First-principles data

MnFe5Pd2 in Pmmm / r²SCAN / volume: 13.2 Å³ per atom
AgCd2AlSe4 in Pmm2 / GGA-PBEsol (remark: doubtful: it relaxed to a cell whose proportions differ from the given one's by over 8%) / volume: 26.4 Å³ per atom
CaGe2O5 in P-1 / HSE / volume: 11.4 Å³ per atom; vs measured: volume = 11.35 Å³/atom (diffraction)
MgZn6Se5Te2 in R3m, +0.8% biaxial strain in the (0001) plane / PET-OMAD-S (machine-learned potential) / volume: 24.8 Å³ per atom
rhombohedral AgBiSe2, at 3 GPa / GGA-PBEsol / volume: 22.8 Å³ per atom; vs measured: AgBiSe2 (R-3m) at ambient pressure: volume = 24.77 Å³/atom (diffraction)
PdSe in Fm-3m / vdW-DF3-opt2 / volume: 18.2 Å³ per atom; vs measured: PdSe (P42/mbc): volume = 19.50 Å³/atom (153 K, diffraction)
Ba2BiBr in R-3m, -3% biaxial strain in the (0001) plane / PET-OMat-S (machine-learned potential) / volume: 43.6 Å³ per atom
Nb16CuPt in Cmmm / GFN1-xTB (tight binding) / volume: 18.4 Å³ per atom
Y3Ir2AgIn3 in P-62m, at 4 GPa / optB88-vdW / volume: 21.1 Å³ per atom
HfCdMg2 in P4/mmm / vdW-DF / volume: 21.8 Å³ per atom
SrCa2MoN4 in Pmn21, at 2 GPa / r²SCAN / volume: 17.0 Å³ per atom
GaBN2 in P-6m2, at 1 GPa / DFT-LDA (remark: doubtful: it relaxed to a cell whose proportions differ from the given one's by over 8%) / volume: 11.7 Å³ per atom
Ga6N3PAs2 in P3m1 / GGA-PBEsol / volume: 16.2 Å³ per atom
Ta3Co5 in Cmmm / r²SCAN / volume: 12.9 Å³ per atom
BAl3As2P2 in Pm / GFN1-xTB (tight binding) / volume: 19.0 Å³ per atom
GdMnSi in P4/nmm, +1% biaxial strain in the (100) plane / PET-OMat-S (machine-learned potential) / volume: 18.7 Å³ per atom